DFT results

At the DFT (r2SCAN) level, the vanadium dioxide (1 0 0) surface (P-1, #2) (13.8 Å thin film) shows an average nearest-neighbour interatomic distance of 1.734 Å, a film thickness (nucleus to nucleus) of 12.02 Å and a closest atom–atom distance of 1.664 Å.
According to SevenNet-l3i5 (machine-learned potential), As substituting for Ge in CaMgGe (P4/nmm) (1 in 8) has an energy of substitution of -0.88 eV.
At the DFT-PBEsol level, neutral P on the Pd site (P_{Pd}) in ZrPd2P2 (P-3m1, #164) (30-atom host supercell) shows a density of states N(E) averaged over approximately E_F ± 0.4 eV of 0.478 states/eV per atom.
At the DFT-PBEsol level, Mg2Zn3S2O3 (P1) shows a formation enthalpy of -1.53 eV atom⁻¹.
According to PET-OMat-S+D3(BJ) (machine-learned potential), In2Ga3P2Sb3 (Cm, #8) has a formation enthalpy of -0.12 eV atom⁻¹.
At the HISS level, the In3AlAs4 (11-20) surface (P3m1, #156) (8.4 Å thin film) shows an electron affinity of 3.65 eV.
According to r2SCAN+SOC, Sr8Pd5Au (I-4) (remark: doubtful: it includes the strain energy of another functional's geometry) has a formation enthalpy of -0.54 eV atom⁻¹.
At the DFT-PBEsol level, Si substituting for Ge (next to 4 Ni, 1 Pd and 4 Pt) in PdPtNi2Ge2 (P4mm) (1 in 8) shows a density of states N(E) averaged over approximately E_F ± 0.4 eV of 0.241 states/eV per atom.
According to rVV10, a neutral O vacancy (V_{O}) in MnC6N6H8O2 (C2/m, #12) (46-atom host supercell) has a total magnetic moment per cell of 10 μB and a maximum atom-resolved spin moment of 4.287 μB.
According to DFT-PBEsol, neutral In on the Li site (In_{Li}) (site 2 of 2) in Li2In2SiS6 (Cc, #9) (44-atom supercell, elemental reference states) has an E_form of 2.55 eV.
According to DFT-PBEsol, Ba2SH2 (P-3m1) has a V/N of 24.9 Å³/atom.
According to hybrid DFT (HSE06), the (11-20) surface of Ba2AuP (R-3m) (4.6 Å film) has a calculated electronic band gap of 1.73 eV.
According to GW (G₀W₀@PBE), I on the Br site (I_{Br}) (site 1 of 2) in Ag2SnGeBr6 (R3, #146) (substitution level 1/18) has a calculated largest gap near E_F of 3.592 eV and a calculated gap between the highest occupied and lowest unoccupied levels of 3.592 eV.
At the optB88-vdW level, an ultrathin sheet of epsilon-indium monoselenide (2-layer slab) shows an ionization energy of 5.88 eV.
Measurements on CaSnO3 (Pnma) find an ionisation energy of 8.207 eV (film, 17 nm, in situ UPS). According to hybrid DFT (HSE06), the ilmenite-type calcium stannate (11-20) surface (8.3 Å thin film) has an ionization energy of 7.27 eV.
According to DFT (r2SCAN), the SrAgO2 (1 1 0) surface (C2/m, #12) (14.3 Å thin film) has a workfunction of 5.37 eV.
At the hybrid DFT (HSE06) level, Au substituting for Zn (12-fold site) in AgCu4Zn8 (C2/m) (1 in 16) shows an energy of substitution of -0.16 eV.
At the DFT-PBEsol level, the (110) surface of Rh8Ni (I4/mmm) (11.3 Å film) shows a workfunction of 5.24 eV.
At the DFT (LDA) level, a neutral F vacancy (V_{F}) (site 4 of 4) in TlCdZrF7 (Cmcm, #63) (40-atom host supercell) shows a total magnetic moment per cell of 1 μB.
According to MS-PBEl, W on the Sc site (W_{Sc}) in CrB-type scandium monosilicide (Cmcm, #63) (substitution level 1/14) has a density of states N(E) averaged over approximately E_F ± 0.4 eV of 0.487 states/eV per atom.
According to r2SCAN+D3(BJ), a neutral S vacancy (V_{S}) (3-fold site) in aluminum thiophosphate (C2/m, #12) (48-atom host supercell) has a maximum host-atom displacement of 0.438 Å.
According to HSE03, the Hf2TaNbGe2 (1 0 0) surface (Immm, #71) (5.7 Å thin film) has a workfunction of 4.05 eV.
At the DFT (r2SCAN) level, Rh on the Co site (Rh_{Co}) (next to 9 Co and 3 Fe) in Fe2Co3Ni2 (R3m, #160) (x_Rh = 16.7%) (remark: doubtful: two programs disagree under PBEsol) shows a unit-cell edge length c of 43.20 Å.
At the r2SCAN+rVV10+SOC level, a sheet of Zr2SSeTe2 (Pm) (4 layers) shows a density of states N(E) averaged over approximately E_F ± 0.2 eV of 0.141 states/eV per atom.
According to HSE03, Bi on the Sn site (Bi_{Sn}) in ScFe2SnO6 (R3, #146) (substitution level 1/4) has a maximum atom-resolved spin moment of 4.111 μB.
At the SevenNet-l3i5 (machine-learned potential) level, the MoCoGe (0 0 1) surface (Pnma, #62) (3.5 Å thin film) shows an E_surf of 1.85 J/m^2.
At the DFT-PBEsol level, the Ag2Al (0 0 1) surface (C2/c, #15) (6.9 Å thin film) shows a workfunction of 4.70 eV.
According to DFT (LDA), the PbSn2S2Se (0 0 1) surface (Cmc21, #36) (8.8 Å thin film) has an ionization energy of 4.95 eV.
According to DFT-PBEsol, Y6GeTe3Se2 (C2/m, #12) has a V/N of 25.9 Å³/atom.
At the BEEF-vdW level, Sn substituting for Sb (next to 6 Se) in ScSbSe2Te (P1) (1 in 6) (remark: doubtful: it includes the strain energy of another functional's geometry) shows an energy of substitution of -0.15 eV.
According to MS-PBEl, Cd substituting for Fe in B2 CoFe (Pm-3m) (1 in 16) (remark: doubtful: it includes the strain energy of another functional's geometry) has an energy of substitution of 1.34 eV.
At the hybrid DFT (HSE06) level, Cd8Te3Se4S (Cm, #8) shows a V/N of 30.8 Å³/atom.